As₂NaO₇Sc [No. 5], neutral As vacancy, 33-atom simulation cell | DFT (LDA) (remark: doubtful) | calculated widest band gap in the vicinity of the Fermi level: 1.704 eV
Ba₃Nb₂O₉Sr [No. 164], substitutional C on the O site (6-fold site), site fraction 1/18 | DFT-HSE06 | calculated widest band gap in the vicinity of the Fermi level: 1.488 eV | calculated E_gap (HOMO-LUMO): 1.488 eV | cell spin magnetic moment: 2 μB | maximum site-projected spin moment: 1.120 μB
elpasolite cesium sodium bismuth chloride, neutral Bi self-interstitial, 30-atom simulation cell | r2SCANh | calculated widest band gap in the vicinity of the Fermi level: 2.475 eV | calculated E_gap (HOMO-LUMO): 0.000 eV [lab value: undoped Cs2NaBiCl6 (Fm-3m): optical gap 3.42 eV (UV-vis absorption)]
As₂Ga₃InP₂ [No. 38], substitutional S on the As site, site fraction 1/8 | DFT-r2SCAN | calculated widest band gap in the vicinity of the Fermi level: 0.846 eV | calculated E_gap (HOMO-LUMO): 0.000 eV
LiFeW2O8 [C2/c], Sn substituting for Fe, 1 in 4 | DFT-r2SCAN (remark: not the ground state) | calculated widest band gap in the vicinity of the Fermi level: 1.649 eV | calculated E_gap (HOMO-LUMO): 0.000 eV
Cs₂Li₂Se₄Th [No. 12], neutral Cs vacancy, 27-atom simulation cell | DFT-HSE06 | calculated widest band gap in the vicinity of the Fermi level: 2.848 eV | calculated E_gap (HOMO-LUMO): 0.000 eV
C₈Si₇Ti [No. 8], neutral C antisite on the Si site (site 5 of 7), 64-atom simulation cell | DD-PBE0 | calculated widest band gap in the vicinity of the Fermi level: 2.395 eV | calculated E_gap (HOMO-LUMO): 2.395 eV
hexagonal delafossite CuO₂Sc, substitutional Cr on the Sc site, x_Cr = 12.5% | DFT-PBEsol | calculated widest band gap in the vicinity of the Fermi level: 1.731 eV | calculated E_gap (HOMO-LUMO): 1.731 eV [lab value: undoped CuO2Sc (phase not stated): optical gap 3.3 eV]